{"formula": "ordered PtS0.5Se0.5", "sg": "P-4m2", "case": "neutral vacant Se site (Va_Se), 32 atoms per supercell, pure elements as reference", "xc": "rev-vdW-DF2", "formation energy [eV]": 3.31}
{"formula": "InCu4Mn", "sg": "P6_3mc", "xc": "r²SCAN", "density of states within about 0.4 eV of the Fermi level [states/eV per atom]": 0.287, "spin polarisation near the Fermi level [%]": 13.29, "largest spin moment on one atom [μB]": 4.310, "experimental value": "ordered moment = 4.5 μB (for Mn, at 22 K, by neutron diffraction)"}
{"formula": "FePd3", "sg": "I4/mmm", "case": "neutral Fe vacancy, 32-atom cell, Fe-rich", "xc": "MACE-MPA-0 (machine-learned potential)", "formation energy [eV]": 1.67}
{"formula": "Lu3ScH4O4Se4", "sg": "Cm", "xc": "AM05", "hole mass (harmonic mean over directions) [m_e]": 0.682}